Simulation summary

## MgIn2Se2S2 (P1)
PBEsol results
mean atomic volume: 26.3 Å³/atom

## Ag2CdPbSe2Te2 (Fmm2)
r²SCAN+rVV10 results
mean atomic volume: 31.1 Å³/atom

## lithium yttrium rhodium antimonide (LiYRhSb) (F-43m)
PBEsol results
mean atomic volume: 17.7 Å³/atom

## MgZnY4Sc2N2 (I4/mmm)
HSE06 results
mean atomic volume: 20.8 Å³/atom

## K4OCl2 (I4/mmm)
SevenNet-l3i5 (machine-learned potential) results
mean atomic volume: 30.4 Å³/atom

## Ti5Al2 intermetallic (C2/m)
EAM (force field) results
remark: doubtful: it relaxed to a cell whose proportions differ from the given one's by over 8%
mean atomic volume: 17.1 Å³/atom

## Al2CS (P-4m2)
r2SCAN results
mean atomic volume: 15.2 Å³/atom

## half-Heusler HfIrSb
PBEsol results
mean atomic volume: 20.5 Å³/atom

## titanium aluminum silicide (TiAl2Si) (I-4m2)
PBEsol+SOC results
mean atomic volume: 14.5 Å³/atom

## WSCl4 (P-1), at p = 1 GPa
HSE06+D3(BJ) results
mean atomic volume: 23.5 Å³/atom
experiment: WSCl4 (P-1) at ambient pressure: volume = 26.27 Å³/atom (diffraction)

## rubidium copper oxide (RbCu3O2) (P-3m1)
AM05 results
mean atomic volume: 19.5 Å³/atom

## molybdenum nitride (MoN2) (P6422)
PBEsol results
mean atomic volume: 20.5 Å³/atom